PdNiSi2 (P21), -0.75% uniaxial strain along [001] | DFT (LDA) | computed band gap: 0.00 eV
tetragonal NbSiAs (P4/nmm) | DFT (r2SCAN) | computed band gap: 0.00 eV; vs measured: band gap 0 eV (a metal, no gap)
Co2NiPtGe2Si2 (I4mm) | DFT-PBE | computed band gap: 0.00 eV
hexagonal BN (P6_3/mmc), starting from the NiAs-type structure | GW (G₀W₀@PBE) | computed band gap: 1.94 eV; vs measured: BN (phase not stated): band gap 6.4 eV (300 K, indirect)
3R-MoS2 (R3m), at 6 GPa | HSE06@PBE | computed band gap: 0.87 eV
VS2 (P-3m1) | TPSS | computed band gap: 0.00 eV
monoclinic In3Se2S (Cm) | HSE06@PBE | computed band gap: 1.06 eV
monoclinic Al3Ga3NP5 (Cm), +1% [010] uniaxial strain | PBE0@PBE | computed band gap: 1.38 eV
Tl2OsBr6 (Fm-3m), on the lattice of K2OsBr6 | HSEsol | computed band gap: 0.00 eV
2H-SiC, +2.4% [1-100] uniaxial strain | HSE06@PBE | computed band gap: 3.19 eV; vs measured: unstrained SiC (2H, P63mc): band gap 3.2 eV
trigonal Mn2PCl (P3m1) | DFT (r2SCAN) | computed band gap: 0.00 eV
trigonal ScGe2SbTe5 (P3m1), +1.5% biaxial (0001) strain at constant perpendicular cell length | HSEsol | computed band gap: 0.67 eV
chalcopyrite GaCuTe2, +1.5% [001] uniaxial strain, lateral dimensions fixed | DFT-PBE | computed band gap: 0.15 eV; vs measured: unstrained GaCuTe2 (chalcopyrite, I-42d): band gap 1.23 eV
hexagonal CoIrMn2Ge2 (P-6m2) | optB88-vdW | computed band gap: 0.00 eV
monoclinic VBrCl (Cm), under an applied pressure of 0.5 GPa | PBE0 | computed band gap: 4.74 eV
monoclinic CSi9 (Cm), -1.2% [001] uniaxial strain | PW91 | computed band gap: 0.00 eV
NiWMo2 (Cmm2), +1.6% uniaxial strain along [100] | DFT-PBE | computed band gap: 0.00 eV
rhombohedral SnAl2PbO6 (R3) | DFT-PBE | computed band gap: 1.30 eV
tetragonal ordered Zr0.5Ti0.5Se2 (P-4m2), under an applied pressure of 3 GPa | DFT-PBEsol | computed band gap: 0.00 eV
Ta3Ti2V2C7 (R-3m), +1.5% biaxial strain in the (11-20) plane | DFT (r2SCAN) | computed band gap: 0.00 eV
monoclinic InAuCl4 (C2/m), under an applied pressure of 2 GPa | PBE+D3(BJ) | computed band gap: 0.92 eV
monoclinic Ge6SSe2Te3 (C2), +1% biaxial (001) strain at constant perpendicular cell length | HSE06@PBE (remark: doubtful: the step to a band edge, which was taken from another method's bands, may not hold here) | computed band gap: 0.63 eV
CSi7 (Pm), -4.5% uniaxial strain along [100], other dimensions held | DFT-PBE | computed band gap: 0.00 eV
Cd2LaSbO6 (R-3) | GW (G₀W₀@PBEsol) | computed band gap: 3.16 eV
orthorhombic Ca2BaSb2 (Cmc2_1) | HSE06@PBE | computed band gap: 0.73 eV
cubic ScCl2 (Fm-3m) | DFT-PBE | computed band gap: 0.00 eV
monoclinic Ge2Sn3SiN8 (Pm), +1.5% biaxial (100) strain at constant perpendicular cell length | DFT (r2SCAN) | computed band gap: 1.24 eV
GaAlAsSb (Pmm2) | HSE06+D3(BJ) (remark: doubtful: the step to a band edge, which was taken from another method's bands, may not hold here) | computed band gap: 0.83 eV
alpha-CsPbI3 (Pm-3m), at 4 GPa | GW (G₀W₀@PBE) | computed band gap: 1.32 eV
trigonal Cu2LiNaTe2 (P-3m1) | DFT-PBEsol | computed band gap: 0.92 eV
α-GaN | PBE0@PBE | computed band gap: 3.61 eV; vs measured: band gap 3.4 eV (bulk)
hexagonal YGaN2 (P-6m2) | DFT-PBEsol | computed band gap: 0.00 eV